Simulation summary

crystal & symmetry & case & theory & remark & result & observed \\
\hline
Al2O3 & Pbcn & (100) surface, 3.5 Å film & SevenNet-l3i5+D3(BJ) (machine-learned potential) & - & surface energy σ 1.80 J/m2 & Al2O3 (phase not stated): mean surface energy = 0.905 J/m² (polycrystal) \\
PtZnGa8 & C222 & - & PBE & - & mean density of states in a window of roughly ±0.2 eV centred on EF 0.394 states/eV per atom & - \\
MgAgAs-type ScAuSn & - & As_Sn, on 1 of 8 sublattice sites & PET-OMat-S (machine-learned potential) & - & energy of substitution 0.47 eV & - \\
FeCo2Zn & P4/mmm & (110) surface, 8.1 Å film & PBE & - & E_vac − EF 4.77 eV & - \\
TaHgS2 & R-3m & (11-20) facet, film thickness 6.6 Å & PBEsol & - & average nearest-neighbour interatomic distance 2.463 angstrom; separation of the film's two opposite outermost atomic planes 5.620 angstrom; separation of the closest pair of atoms 2.288 angstrom & - \\
InI & Cmcm & isolated sheet, number of layers: 3 & PBE0@PBE & - & calculated Eg (direct) 2.605 eV & - \\
Cd5S4Se & R3m & (11-20) facet, film thickness 8.3 Å & r2SCAN & - & average nearest-neighbour interatomic distance 2.498 angstrom; separation of the film's two opposite outermost atomic planes 7.035 angstrom; separation of the closest pair of atoms 2.467 angstrom & - \\
LiHS & Pmc21 & neutral V_H (site 1 of 2), 24 atoms/cell & r2SCAN & - & net μ_spin per cell 0.997 μB; maximum local spin moment 0.510 μB & - \\
In2GaAl3P5N & P31m & - & SevenNet-0 (machine-learned potential) & - & elastic stiffness coefficient c44 28.03 GPa; highest phonon frequency at q = 0 for the cell used in the calculation 395.8 cm-1; ΔE_mix vs. P31m In2GaAl3N6 and P31m In2GaAl3P6 87.67 meV atom⁻¹; VRH Poisson's ratio 0.332; Vickers hardness (empirical model) 4.577 GPa; vL (polycrystal) 5.683 km/s & - \\
HfTi2Nb2C2N3 & Imm2 & - & r2SCAN & - & mean density of states in a window of roughly ±0.4 eV centred on EF 0.381 states/eV per atom; ΔE_mix vs. Imm2 Ti3Nb2C2N3 and Imm2 Hf3Nb2C2N3 19.03 meV atom⁻¹ & - \\
millerite (NiS) & R3m & - & LDA & - & calculated E_gap 0.00 eV & NiS (hexagonal NiAs-type, low-temperature phase, P63/mmc): band gap = 0.15 eV (single crystal, optical reflectivity) \\
Zr2NC & R-3m & - & PW91 & - & calculated E_gap 0.00 eV & - \\
GaAlAs2 & Cm & (010) surface, 8.0 Å film & LDA & doubtful: it includes the strain energy of another functional's geometry & surface energy σ 0.86 J/m2 & - \\
GeSiO4 & Pmn21 & (100) surface, 7.0 Å film & PBE+D3(BJ) & - & ionization potential (IP) 6.97 eV & - \\
BeGeAsP & Pm & neutral Ge_i, 32-atom supercell, elemental reference states & WC & doubtful: it includes the strain energy of another functional's geometry & formation energy E_f 2.78 eV & - \\
MnFe2Ni3 & P2/m & (001) facet, film thickness 6.1 Å & LDA & - & E_vac − EF 4.95 eV & - \\
SnGeSb2Te5 & Cm & (010) facet, film thickness 6.2 Å & PBE & - & electron affinity 3.73 eV & - \\
TiSi2 & - & (001) film, about 11 Å thick, with Hf for the outermost Ti & RPBE & - & mean density of states in a window of roughly ±0.2 eV centred on EF 0.459 states/eV per atom & - \\
MoSi3C4 & P3m1 & neutral V_Si (site 1 of 3), 32-atom supercell, elemental reference states & PBEsol & - & formation energy E_f 5.28 eV & - \\
Cd2SnO4 & Pbam & (010) facet, film thickness 5.0 Å & PBEsol & - & surface energy σ 0.93 J/m2 & - \\
Sb2Se2Te & R-3m & neutral Te vacancy, 35-atom cell & LAK & - & calculated maximum gap around the Fermi energy 0.203 eV; calculated electronic gap between occupied and empty levels 0.000 eV & - \\
AlH3 & Pnnm & Ge substituting for Al (site 2 of 2), 8.33% Ge & PBE0 & - & calculated maximum gap around the Fermi energy 2.633 eV; calculated electronic gap between occupied and empty levels 0.000 eV & undoped AlH3 (R-3c): optical gap = 3.72 eV (powder, UV-vis diffuse reflectance absorption edge) \\
GeBi2Te4 & - & Sb_Te (3-fold site) in a sheet, on 1 of 16 sublattice sites & PBE & - & net μ_spin per cell 0.981 μB; maximum local spin moment 0.078 μB & - \\
HfZr3O8 & Pmm2 & F_O (site 6 of 6), 12.5% F doping & PBE & - & unit-cell parameter a 3.594 angstrom; b-axis length 7.285 angstrom; c lattice constant 5.213 angstrom; average distance from the dopant site to its 2 nearest neighbors 2.142 angstrom; ΔV_atom/V_atom -0.357 % & - \\